Computed values

## Rb2SiSb2 (Ibam), +1% biaxial strain in the (010) plane
MACE-MPA-0 (machine-learned potential) results
energy relative to the unstrained cell: 0.944 meV/atom
mean in-plane stress, positive in tension: 0.374 GPa

## trigonal Ti3S4SeTe (P3m1), at 4 GPa
r²SCAN+D3(BJ) results
lattice constant a: 3.413 Å
lattice constant c: 17.00 Å
density: 4.632 g/cm³
mean distance to the nearest neighbour: 2.460 Å
shortest distance from S to its first shell of neighbours: 2.406 Å
longest distance from S to its first shell of neighbours: 2.417 Å

## tetragonal Ti2Co2Ag (P4/mbm), on the lattice of Hf2Co2Ag
DFT (r2SCAN) results
mean distance to the nearest neighbour: 2.613 Å
mean distance from the Ti site to its 6 nearest neighbours: 2.598 Å

## trigonal NaSrLaBr6 (P3)
hybrid DFT (HSE06) results
theoretical smallest direct gap: 5.235 eV

## tetragonal CuGaSnSe4 (I-4)
GW (G0W0 from HSE06) results
theoretical smallest direct gap: 1.711 eV

## cubic CrSi (P213), -3% uniaxial strain along [110]
LAK results
density of states within about 0.2 eV of the Fermi level: 0.911 states/eV per atom

## hexagonal HfPo (P63/mmc)
DFT (r2SCAN) results
density of states within about 0.2 eV of the Fermi level: 0.293 states/eV per atom
mean Fermi velocity: 2.362 10⁵ m/s
shear modulus (Hill average): 57.47 GPa
Young's modulus (Hill average): 141.1 GPa
elastic constant C11: 145.4 GPa
elastic constant C12: 43.34 GPa

## 1T-CrTe2 (P-3m1), on the lattice of NbTe2
r²SCAN+rVV10 results
net moment: 0.8 μB per atom
experiment: unstrained CrTe2 (P-3m1): saturation moment per atom = 0.7 μB (magnetisation)

## cubic CoIn2 (Fm-3m)
DFT (LDA) results
theoretical band gap: 0.0 eV

## orthorhombic ordered Hf0.25Ti0.75Ge (Pmmm)
rev-vdW-DF2 results
remark: doubtful: it includes the strain energy of another functional's geometry
energy of formation: -0.5 eV per atom

## K3MoS4 (I-43m)
LAK results
density of states within about 0.2 eV of the Fermi level: 0.459 states/eV per atom
spin polarisation near the Fermi level: 100 %
largest spin moment on one atom: 0.866 μB

## KAuCdS2 (P2/c)
vdW-DF results
mean electron mass: 0.45 electron masses

## Na2PtS2 (Immm), +0.8% uniaxial strain along [010]
PET-OMAD-S+D3(BJ) (machine-learned potential) results
volume: 19 Å³ per atom

## rhombohedral TaSn2S6 (R-3)
DFT (r2SCAN) results
density of states within about 0.2 eV of the Fermi level: 0.222 states/eV per atom

## cubic AmO2 (Fm-3m)
DFT (LDA) results
remark: doubtful: a missing or small moment may come from starting with too little spin, or none
largest spin moment on one atom: 0.000 μB

## orthorhombic C2Cl4N3P (Cmcm)
r²SCAN+D3(BJ) results
lowest optical phonon at the zone centre (negative if imaginary): 36.71 cm⁻¹